First-principles data

Co12 P7 Ti2 [P-6]
functional: r2SCAN
volume: 11.1 Å³ per atom

Au1 Ge3 La4 [Pmm2]
functional: r2SCAN
volume: 27.5 Å³ per atom

Ta3NbC4 [Pm-3m]
functional: r2SCAN
volume: 11.1 Å³ per atom

ordered Mg2Zr0.5Ti2.5O8 [P1]
functional: r2SCAN
volume: 11.3 Å³ per atom

AlB2-type NbB2 [P6/mmm]
functional: PBEsol
volume: 9.1 Å³ per atom

zinc-blende ZnPo
functional: r2SCAN
volume: 31.6 Å³ per atom
experiment: volume = 31.39 Å³/atom (diffraction)

C1 In18 N17 Ti36 [P-3m1], no spin
functional: r2SCAN
volume: 14.3 Å³ per atom

Au1 Ca4 Zn3 [Pmm2]
functional: r2SCAN
volume: 25.9 Å³ per atom

Ca2 In1 N1 [Cmcm]
functional: LDA
volume: 20.4 Å³ per atom
experiment: volume = 22.16 Å³/atom (diffraction)

Al1 O3 Tm1 [Pnma]
functional: r2SCAN
volume: 9.9 Å³ per atom

Au2 O4 Zn1 [I41/amd]
functional: PBEsol
volume: 14.1 Å³ per atom

ScPt2Pb [Fm-3m]
functional: r2SCAN
volume: 18.7 Å³ per atom

Ag16 Cu8 P7 S32 Sb1 [I-4]
functional: r2SCANh
volume: 20.3 Å³ per atom

Ca1 Mg1 O6 Sr1 W1 [Pc]
functional: r2SCAN
volume: 12.0 Å³ per atom

Ag3 Rb1 Te2 [P-1], no spin
functional: r2SCAN+rVV10
volume: 28.1 Å³ per atom
experiment: Ag3 Rb1 Te2 (C2/m): volume = 28.47 Å³/atom (diffraction)

Fe5Co6Ga [Immm]
functional: r2SCAN
volume: 11.5 Å³ per atom

Al1 B4 Ti3 [P-6m2]
functional: r2SCAN+rVV10
volume: 10.7 Å³ per atom

half-Heusler LiAlSi
functional: r2SCAN
volume: 17.2 Å³ per atom
experiment: volume = 17.38 Å³/atom (diffraction)

In2 O5 Ti1 [Pnma]
functional: HSE06
volume: 11.8 Å³ per atom

V2Ru3In [P4/mmm]
functional: r2SCAN
volume: 14.5 Å³ per atom

orthorhombic Cu2GeSe3
functional: r2SCAN+rVV10
volume: 21.3 Å³ per atom
experiment: Cu2GeSe3 (Cc): volume = 21.48 Å³/atom (293 K, diffraction)

Nb2 Ni1 O6 [P42/mnm]
functional: r2SCAN+U+rVV10
volume: 11.2 Å³ per atom
experiment: Nb2 Ni1 O6 (Pbcn): volume = 11.09 Å³/atom (diffraction)

In1 N1 O1 Zn1 [P3m1]
functional: r2SCAN+rVV10
volume: 13.8 Å³ per atom

Nb1 O32 Zr15 [I222]
functional: r2SCAN
volume: 11.3 Å³ per atom